First-principles data

Compound, Space group, Method, Calculated band gap [eV], observed
Tl₄SiS₄, Cc, HSEsol, 2.41, Tl4SiS4 (phase not stated): band gap 2.2 eV
Ba₂SiSe₄, P2₁/m, r²SCAN, 2.85, -
SrY₂Si₃O₁₀, P1̄, HSE, 6.82, -
SrZrO3, Pnma, r²SCAN, 4.29, -
Bi(N₃)₃, P1̄, HSE, 3.08, -
ZnBe₃Te₄, R3m, HSE, 2.49, -
Ac₂Cu, C2/m, r2SCAN+rVV10, 0.00, -
Cu₂SnSe₂S, Cc, HSE, 0.28, -
Mo₁₂NiSi₃, Fm3̄, r²SCAN, 0.00, -
Ga2BP3O12, P63/m, r2SCANh, 6.91, -
Mg₃(BO₃)₂, Pnnm, HSE, 7.27, -
CdBe₃S₄, R3m, HSE, 2.92, -
BiInS2, Pmc21, HSE06 with spin-orbit coupling, 0.07, -
CaAl₂SiN₄, I4̄2m, DD-r2SCANH, 5.39, -
ScIn₃N₄, Cm, HSE, 1.70, -
wurtz-stannite Ag₂CdSiS₄, -, HSE, 2.21, "band gap 2.56 eV (powder, diffuse reflectance)"